MgZnO2 in P3m1, -0.75% biaxial strain in the (0001) plane by DFT-LDA → theoretical minimum direct energy gap 1.649 eV; vs expt.: MgZnO2 (alloy, P63mc): band gap = 4.5 eV (film)
rhombohedral Ga₂NP in R3m, with the lattice vectors of Al₂NP by DFT (PBEsol) → D(E) averaged from about 0.2 eV below to about 0.2 eV above EF 0.082 states/eV per atom
InAl2As2Sb in I-4m2 by PET-OMAD-S (machine-learned potential) → E_f -0.23 eV per atom
Hf2ZrNbN4 in I-4m2 by SevenNet-l3i5 (machine-learned potential) → second-order elastic constant C44 73.92 GPa, polycrystalline Poisson's ratio ν (Hill average) 0.331, polycrystalline longitudinal sound velocity 6.211 km/s, polycrystalline shear wave velocity 3.120 km/s, Debye temperature derived from elastic moduli 459.3 K
CaNi2P2 in I4/mmm, on the lattice of LaNi2P2 by DFT-LDA → D(E) averaged from about 0.2 eV below to about 0.2 eV above EF 0.455 states/eV per atom
trigonal AlYN₂ in P3m1, +2% biaxial strain parallel to (0001), zero out-of-plane strain by DFT (PBEsol) → CBM effective mass 0.23 m₀
tetragonal SnSi₅ in I4̄m2 by DFT-LDA → arithmetic mean of the Voigt and Reuss shear moduli 51.67 GPa, Young's modulus (Voigt–Reuss–Hill average) 128.6 GPa, second-order elastic constant C11 161.5 GPa, second-order elastic constant C12 32.63 GPa, second-order elastic constant C13 57.68 GPa
B2NAs in P-4m2, +3% uniaxial strain along [110], other dimensions held by HSE06 hybrid DFT → theoretical bandgap 0.68 eV
tetragonal barium peroxide, at p = 2.5 GPa by DFT (PBEsol) → a-axis lattice constant 3.739 angstrom, calculated density 6.023 g/cm^3, average distance from each atom to its closest neighbor 1.851 angstrom, shortest bond length from O to its first coordination sphere 1.474 angstrom, longest center-to-vertex distance in the O coordination polyhedron 1.474 angstrom, relative volume variation -2.881 %; vs expt.: BaO2 (C11, tetragonal, I4/mmm) at ambient pressure: a = 3.816, c = 6.851 Å; BaO2 (tetragonal, I4/mmm) at ambient pressure: density = 5.43 g/cm³
half-Heusler NiTiSi, uniaxial strain ∥ [001]: +2.4% by TASK (remark: doubtful) → CBM effective mass 0.97 m₀
trigonal Mg₂SrN₂ in P3̄m1, uniaxial strain ∥ [112̄0]: -1.6% by PET-MAD-S 1.6 (machine-learned potential) → energy difference ΔE with respect to the unstrained lattice 2.017 meV/atom, uniaxial stress σ (positive in tension) -2.795 GPa
delafossite copper scandium oxide in R3̄m by PET-OMAD-S (machine-learned potential) (remark: without LO-TO splitting) → highest optical phonon frequency at Γ 687 1/cm
AlB2-type scandium diboride, at p = 6 GPa by r2SCAN meta-GGA → wavenumber of the lowest-lying optical phonon at the Brillouin zone centre (negative if imaginary) 436.0 1/cm, phonon-limited basal-plane resistivity at 300 K 7.631 micro-ohm cm, phonon-limited electrical resistivity ρc at 300 K 8.597 micro-ohm cm, electron-phonon coupling constant λ 0.309, electronic mean free path at T = 300 K 14.62 nm; vs expt.: ScB2 (P6/mmm) at ambient pressure: resistivity = 55 μΩ cm (293 K, approximate, read from a figure), resistivity = 55 μΩ cm
ferroelectric sodium nitrite, -0.5% equibiaxial strain in (010) by DFT (PBEsol) → wavenumber of the lowest-lying optical phonon at the Brillouin zone centre (negative if imaginary) 129.8 1/cm
gamma′-Co₃Ta by EAM (force field) (remark: without LO-TO splitting) → highest optical phonon frequency at Γ 285 1/cm
cubic chromium in Im3̄m by DFT (PBEsol) → polycrystalline Poisson's ratio ν (Hill average) 0.297, polycrystalline longitudinal sound velocity 7.709 km/s, polycrystalline shear wave velocity 4.143 km/s, Debye temperature derived from elastic moduli 616.9 K; vs expt.: Poisson's ratio = 0.21 (bcc), longitudinal speed of sound = 6850 m/s, or 6.85 km/s (A2 (bcc), 323 K), transverse speed of sound = 4.03 km/s (isotropic), Debye temperature = 630 K (compiled low-temperature limit)
HfPtSi in F-43m by DFT (PBEsol) → K0 175 GPa
calcite CaCO3 in R-3c by PBE+D3 → harmonic mean of the directional hole effective masses 2.485 m₀
B1 lead(II) sulfide by DFT (PBEsol) → K0 59 GPa; vs expt.: bulk modulus = 52.9 GPa
rhombohedral ordered ZnS₀.₅Te₀.₅ in R3m, +2.25% equibiaxial strain in (0001) by PBE+D3(BJ) → theoretical minimum direct energy gap 0.430 eV
zinc-blende magnesium selenide by DFT (PBEsol) → mean atomic volume 26.2 A^3/atom
cubic TiMo₃N₄ in Pm3̄m by r2SCAN meta-GGA → K0 336 GPa
cubic ordered CsI₀.₂₅Cl₀.₇₅ in Im3̄m by DFT-LDA → mean atomic volume 34.7 A^3/atom
tetragonal RuWTa₂ in P4/mmm by DFT (PBE) → D(E) averaged from about 0.2 eV below to about 0.2 eV above EF 0.457 states/eV per atom
B2 cobalt aluminide in Pm3̄m, at p = 12 GPa by DFT (PBEsol) → second-order elastic constant C44 182.1 GPa, polycrystalline Poisson's ratio ν (Hill average) 0.257, polycrystalline longitudinal sound velocity 8.041 km/s, polycrystalline shear wave velocity 4.596 km/s, Debye temperature derived from elastic moduli 691.4 K; vs expt.: CoAl (Pm-3m) at ambient pressure: Debye temperature = 630 K (calorimetric, adiabatic low-temperature calorimetry)
tetragonal ordered Sn₀.₅Si₀.₅O₂ in I4̄ by HSE03 → theoretical minimum direct energy gap 5.044 eV
trigonal Al₂RhIr in P3m1 by PET-OMat-S (machine-learned potential) (remark: without LO-TO splitting) → highest optical phonon frequency at Γ 349 1/cm
vacancy-ordered double perovskite cesium tellurium iodide by HSE06@PBE → theoretical bandgap 1.76 eV; vs expt.: optical gap = 1.52 eV (optical)
AgCuIn in F-43m by r2SCAN meta-GGA → K0 81 GPa
iridium by PET-OMat-S (machine-learned potential) → mean atomic volume 14.5 A^3/atom; vs expt.: volume = 14.15 Å³/atom (diffraction)
4H-germanium in P6₃/mmc, relaxed from P63/mmc by PET-OMAD-S (machine-learned potential) → second-order elastic constant C44 36.48 GPa, total energy per atom referenced to the hexagonal diamond (lonsdaleite) phase -2.37 meV/atom, polycrystalline Poisson's ratio ν (Hill average) 0.232, Vickers hardness predicted by an empirical model 6.141 GPa, polycrystalline longitudinal sound velocity 4.693 km/s, polycrystalline shear wave velocity 2.772 km/s; vs expt.: Ge (Fd-3m): microindentation hardness = 800 kgf/mm² (single crystal), longitudinal speed of sound = 5400 m/s (low frequency); Ge (cubic, Fd-3m): transverse speed of sound = 3.207 km/s (0 K); Ge (diamond, Fd-3m): Poisson's ratio = 0.26 (300 K)
trigonal ordered Ga₀.₅Al₀.₅N in P3m1, -1.2% equibiaxial strain in (0001) by PET-OMat-S (machine-learned potential) → mean atomic volume 11.0 A^3/atom